Computed values

Task: estimate the HSE06 result for KAu3S2 [#164].
Answer: computed smallest direct gap 2.76 eV

Task: estimate the HSE06 result for LaNbO4 [P2/c].
Answer: computed smallest direct gap 5.22 eV
Measurements on LaNbO4 (monoclinic fergusonite, C2/c) find a band gap of 4.35 eV (powder, UV-vis diffuse reflectance).

Q: What does r2SCAN+rVV10 give for KSr5Ca5GdZn6Bi12 [#8] (remark: the magnetic order is undecided)?
A: The magnetic moment is 0.23 μB per atom.

Q: What does r2SCAN+rVV10 give for molybdomenite (lead selenite)?
A: The mean atomic volume is 15.5 Å³ per atom.
When PbSeO3 (P21/m) is measured, the volume is 15.93 Å³/atom (diffraction).

Q: What does r2SCAN give for Ni2PtCu2Al5 [P4/mmm]?
A: The ρ_calc is 7.49 g/cm³, the formation energy ΔEcp relative to the most competing phases is 74 meV atom⁻¹, the crystal binding energy relative to isolated atoms is 4.64 eV/atom and the density of states at the Fermi level is 0.24 per eV per atom.

Q: What does r2SCAN+U give for CeYAl2O6 [#155]?
A: The ρ_calc is 6.02 g/cm³ and the formation energy ΔEcp relative to the most competing phases is 28 meV atom⁻¹.

Q: What does r2SCAN give for a hydrogen interstitial defect in CaPb2Bi2 [#166]?
A: The change in total magnetization of the cell upon insertion of one H atom is 0.00 μ_B.

Q: What does r2SCAN+rVV10 give for Ba20OTe19 [#2]?
A: The mean atomic volume is 42.8 Å³ per atom.

Task: estimate the PBEsol result for a CaRh3Zn2(21-31) slab [#191].
Answer: E_surf 1.64 J/m²

Task: estimate the r2SCAN result for an isolated As solute atom in CoNiSi4 [#123].
Answer: solution energy of As 0.75 eV, As dissolution enthalpy under solute-saturated conditions 0.92 eV, As-induced volume change per dopant atom 3.7 Å³ and excess of the dissolution enthalpy at saturation over its element-referenced value 0.17 eV

Q: What does r2SCAN give for an Os3Ir(30-31) slab [#194]?
A: The workfunction is 5.28 eV.

Q: What does r2SCAN give for a Ba3Pd2(11-20) slab [#148]?
A: The workfunction is 2.29 eV.

Task: estimate the r2SCAN result for KTa8C8 [#139].
Answer: magnetic moment 0.00 μB per atom

Q: What does r2SCAN give for Cs2Cu4ScReTe4Se4 [#5]?
A: The magnetic moment is 0.00 μB per atom.

Q: What does evGW0 give for Sn2GeO6 [#136]?
A: The computed VBM–CBM gap is 3.71 eV.

Task: estimate the r2SCAN, from the Fermi surface result for Nb2FeAl3 [#212].
Answer: average plasma frequency ωp 1.02 eV